Simulation summary

PBE gives In4Al2Sb3As3 (space group Pmm2, #25) (remark: doubtful: it includes the strain energy of another functional's geometry) a ΔE_f of -0.2 eV/atom.
r2SCAN predicts that VSiC2 (space group P63mc, #186) (remark: doubtful: it includes the strain energy of another functional's geometry) has a ΔE_f of 0.0 eV/atom.
PBEsol gives Ag2PbGeSe4 (space group I-4, #82) a directional harmonic mean hole mass ⟨1/m_h*⟩⁻¹ of 0.573 m_e.
WC predicts that Cu2NiSn (space group Amm2) (+2% biaxial strain in the (001) plane) has a N(E) within ~0.2 eV of E_F of 0.436 states/eV per atom.
PBEsol predicts that NiB (space group Pm-3m, #221) has a density ρ of 7.458 g cm⁻³, an average nearest-neighbour interatomic distance of 2.158 angstrom, a length of lattice vector a of 2.492 angstrom and a mean distance d_avg of the 8 nearest atoms from the B site of 2.158 angstrom. When NiB (Cmcm) is measured, the density is 7.195 g/cm³ (X-ray).
RPBE predicts that CdScInO4 (space group R3m, #160) (-1.5% uniaxial strain along [0001]) (remark: doubtful) has a directional harmonic mean hole mass ⟨1/m_h*⟩⁻¹ of 2.533 m_e.
PET-OMAD-S (machine-learned potential) gives tetragonal WSi2 (space group I4/mmm, #139) (+1.2% uniaxial strain along [110]) a volume per atom of 13 Å³/atom. Measurements on unstrained WSi2 (I4/mmm) find a volume of 13.48 Å³/atom (diffraction).
PBE predicts that HgZnSn2O6 (space group R3) (-1.2% biaxial strain in the (0001) plane) has a length of lattice vector a of 5.457 angstrom, a c-axis lattice parameter of 14.87 angstrom, a density ρ of 7.786 g cm⁻³, an average nearest-neighbour interatomic distance of 2.088 angstrom, a minimum first-shell coordination distance d_min of O of 2.069 angstrom and a d_max from O to its first coordination shell of 2.336 angstrom.
PBEsol predicts that Hf2Mo3N5 (space group R-3m, #166) has a volume per atom of 10 Å³/atom.
PET-OMAD-S (machine-learned potential) predicts that Ta3SbO10 (space group Pmm2) (+2.4% uniaxial strain along [001]) has a volume per atom of 14 Å³/atom.
r2SCAN gives ZnSiO3 (space group Pmn21) a volume per atom of 13 Å³/atom. Experimentally, ZnSiO3 (C2/c) has a volume of 11.05 Å³/atom (diffraction).
revTPSS predicts that MnFe5Sn2Ge2 (space group Cm, #8) has a calculated E_g of 0.0 eV.
PBEsol predicts that TiNbAl2 (space group Cmmm, #65) has a ΔE_f of -0.4 eV/atom.
HSE06 gives a 2D sheet of Hf6S10TeSe (+2% biaxial strain in its plane) a calculated E_g of 1.6 eV.
PBEsol gives La2TaSbO8 (space group Cm, #8) (+2% biaxial strain in the (010) plane, other dimensions held) an average nearest-neighbour interatomic distance of 2.043 angstrom, a minimum first-shell coordination distance d_min of O of 1.908 angstrom and a d_max from O to its first coordination shell of 2.107 angstrom.
PBEsol gives Ta4Ti3C7 (space group Cm, #8) (-2% biaxial strain in the (001) plane) a d_max from C to its first coordination shell of 2.222 angstrom and an ε_⊥ (normal to the (001) plane) of 1.227 %.
r2SCAN predicts that Hf2ZrTiO8 (space group Cm) (at 2 GPa) has a length of lattice vector a of 10.98 angstrom, a length of lattice vector b of 3.941 angstrom, a c-axis lattice parameter of 7.851 angstrom, a density ρ of 6.520 g cm⁻³, an average nearest-neighbour interatomic distance of 2.000 angstrom and a minimum first-shell coordination distance d_min of O of 1.930 angstrom.
MACE-MPA-0 (machine-learned potential) gives CoAgC2 (space group Amm2, #38) a volume per atom of 11 Å³/atom.
HSE06 predicts that K2NaFeF6 double perovskite (on the lattice of Rb2NaFeF6) has a maximum atom-resolved spin moment of 4.347 μ_B.
PBEsol gives Zr2TlC MAX phase a length of lattice vector a of 3.340 angstrom, a c-axis lattice parameter of 14.87 angstrom, a density ρ of 9.221 g cm⁻³, an average nearest-neighbour interatomic distance of 2.500 angstrom, a minimum first-shell coordination distance d_min of C of 2.283 angstrom and a d_max from C to its first coordination shell of 2.283 angstrom. As measured, it has a = 3.36, c = 14.79 Å (Cr2AlC type (H-phase)) and a density of 9.17 g/cm³ (M2AX (211 MAX phase), theoretical density from lattice parameters).
PET-OMat-S (machine-learned potential) predicts that L12 Pd3Fe has a Voigt–Reuss–Hill shear modulus of 65.55 GPa, a Young's modulus (Voigt–Reuss–Hill average) of 170.9 GPa, a stiffness matrix element C11 of 196.6 GPa, a stiffness matrix element C12 of 119.5 GPa, a stiffness matrix element C44 of 93.59 GPa and a Hill-averaged Poisson ratio of 0.304. In experiments on it, the C11 is 206 GPa (L12 ordered (Cu3Au type), 80 K) and the C44 is 90 GPa (L12 ordered (Cu3Au type), 80 K).
PBE gives Sn2PtS6 (space group P-3m1) (remark: doubtful: it includes the strain energy of another functional's geometry) a ΔE_f of -0.3 eV/atom.
PBEsol gives In3Al2P5 (space group R3m, #160) a volume per atom of 23 Å³/atom.
MACE-MPA-0 (machine-learned potential) predicts that Ba3ZrPb2O9 (space group P-3m1) has a volume per atom of 16 Å³/atom.